Computed values

Cs3Pb2I2Br5 in I4/mmm by r²SCAN+rVV10 -> average volume per atom 43.6 Å3/atom
Lu5SbTe4 in R-3m by DFT-r2SCAN -> average volume per atom 27.4 Å3/atom
CaYPd4Au2 in I4/mmm by DFT-r2SCAN -> average volume per atom 17.6 Å3/atom
Na2LiAlF6 in P21/c by DFT-r2SCAN -> average volume per atom 10.3 Å3/atom; vs observed: volume = 10.65 Å³/atom (diffraction)